Computed values

formula & space group & case & method & theoretical target G0W0 bandgap for the scissors-shifted spectrum [eV] & measured \\
\hline
InGaS$_3$ (indium gallium sulfide) & Cmc2$_1$ & gap: G0W0, wavelength: 589, thickness: 500 & G0W0 from r²SCAN & 3.02 & InGaS3 (P61): band gap 2.73 eV (imaging spectroscopic ellipsometry) \\